DFT results

According to r2SCAN linear response, Monte Carlo, Cs$_2$MnBr$_5$ (cesium manganese bromide) (P4/mmm) (transition: Néel) has a Néel temperature by linear response of 71 K.
At the the Hubbard-I limit (on PBEsol, with multiplets scaled to measurement) level, YbAsO$_4$ (ytterbium arsenate) (Cmcm) shows a f ion's valence in the Hubbard-I limit of 3 and an energy to bring an electron from the filled bands into the f shell, in the Hubbard-I limit of 4.1 eV.
At the DFT-r2SCAN level, KNi$_2$Sn$_5$As$_3$ (potassium nickel tin arsenide) (R3m) shows a formation energy of -0.16 eV/atom.
According to DFT-PBE, GaVMoO$_7$ (gallium vanadium molybdenum oxide) (Pm) has a net magnetic moment of 0.00 μB/atom.
At the DFT-r2SCAN level, TlTaS$_3$ (thallium tantalum sulfide) (P6$_3$mc) shows a net magnetic moment of 0.00 μB/atom.
At the r2SCAN+rVV10 level, Co$_3$CrO$_8$H$_4$ (R3) shows a formation energy of -1.35 eV/atom.
According to r2SCAN+U+rVV10, Na$_4$MnCl$_5$ (sodium manganese chloride) (Cmcm) has a net magnetic moment of 0.00 μB/atom.
At the a learned potential, on a structure that the potential relaxed and DFT didn't level, KCu$_3$O$_4$ (potassium copper oxide) (P4/mmm) shows a volume by a learned potential, on a structure that it relaxed and DFT didn't of 14.17 Å³ per atom, a formation energy by a learned potential, on a structure that it relaxed and DFT didn't of -0.906 eV per atom and an energy above rivals by a learned potential, on a structure that it relaxed and DFT didn't of 43 meV per atom.
At the DFT-r2SCAN level, YRu2Ge2 (I4/mmm) shows a density of 8.21 g/cm³, an energy above competing phases of -91 meV/atom, a cohesive energy of 5.60 eV/atom and a states at Fermi level of 0.43 per eV per atom.
At the DFT-r2SCAN level, GdVO$_3$ (gadolinium vanadium oxide) (Pnma) shows a formation energy of -3.25 eV/atom.
At the r2SCANh level, CaSc2S4 (Pnma) shows a calculated band gap of 2.26 eV.
At the DFT-r2SCAN level, Li$_7$Mn$_2$Fe$_7$O$_{16}$ (lithium manganese iron oxide) (P1) shows a density of 3.75 g/cm³, an energy above competing phases of 15 meV/atom and a cohesive energy of 4.91 eV/atom.